DFT results

- BaAgTiRuO6 in P4mm: DFT (r2SCAN) highest magnetic moment on any atom 1.25 μ_B, magnetisation μ_0M 0.00 T
- HfTi2Ni9 in C2/m, non-spin-polarized: DFT (r2SCAN) atomic volume 12 A^3/atom
- cubic Laves phase HfFe2: DFT (PBE) highest magnetic moment on any atom 1.90 μ_B, magnetisation μ_0M 0.87 T, Fermi-level spin polarization magnitude 5 %, energy change from FM to the most stable non-FM ordering 85 meV per magnetic atom; vs experimental value: saturation moment per atom = 1.12 μB (4.2 K, saturation magnetization)
- iron monosulfide in R3m: DFT (r2SCAN) heat of formation -0.4 eV atom⁻¹; vs experimental value: FeS (troilite, P-62c): formation enthalpy = -100 kJ/mol (298.15 K)
- zirconium(IV) fluoride in P2_1/c: hybrid DFT (HSE06) theoretical smallest direct gap 7.88 eV
- Ta2RhIrSn2 in F-43m: DFT (r2SCAN) heat of formation -0.6 eV atom⁻¹
- Ba2PtH6 in Cmce: DFT (r2SCAN) heat of formation -0.7 eV atom⁻¹
- CsP3O8 in P1: DFT (r2SCAN) high-frequency dielectric constant ε_∞ (r2SCAN) 2.31